Simulation summary

LuVNO (P4/mmm) was studied in r2SCAN, where its magnetization M equals 0.00 μ_B/atom.
UPtSn intermetallic (P-62m, #189) (+1.5% uniaxial strain along [1-100]) was studied in PBEsol, where its magnetization M equals 0.91 μ_B/atom.
Within PBEsol, Ba2FeF6 (barium iron fluoride) (I4/mmm, #139) is found to have a magnetization M of 0.44 μ_B/atom.
L12 Fe3Ge was studied in LDA, where its magnetization M equals 1.57 μ_B/atom. As measured, it has a saturation moment per atom of 1.65 μB (cubic).
Within r2SCAN+rVV10, CoPtCu6 intermetallic (P-6m2, #187) is found to have a magnetization M of 0.22 μ_B/atom.
Within r2SCAN, TaV2MoO6 (R3) (+0.8% biaxial strain in the (0001) plane) (remark: doubtful: the cells may differ in a second way, such as a distortion that only some of them made, so their differences needn't come from the stated change) is found to have a magnetization M of 0.50 μ_B/atom.
Within MGGAC, FePt4Ni2Pd intermetallic (Pm, #6) (on the lattice of FeCo4Ni2Pd) is found to have a magnetization M of 0.75 μ_B/atom.
Within SOGGA, Y2CoNi4Si3 (yttrium cobalt nickel silicide) (P-4m2, #115) is found to have a magnetization M of 0.21 μ_B/atom.
Within r2SCAN, Mn8Co10NiPd intermetallic (I4/mmm, #139) is found to have a magnetization M of 1.88 μ_B/atom.
UCu2Si2 (uranium copper silicide) (P4/nmm, #129) (+2% biaxial strain in the (100) plane) was studied in r2SCAN, where its magnetization M equals 0.50 μ_B/atom. Experimentally, unstrained UCu2Si2 (I4/mmm) has a saturation moment per atom of 0.31 μB (single crystal, 4.2 K, magnetisation).
Within SOGGA, Mn3Ir4 (I4/mmm) is found to have a magnetization M of 0.10 μ_B/atom.
FePd2Se2 (iron palladium selenide) (Ibam, #72) was studied in EV93, where its magnetization M equals 0.14 μ_B/atom.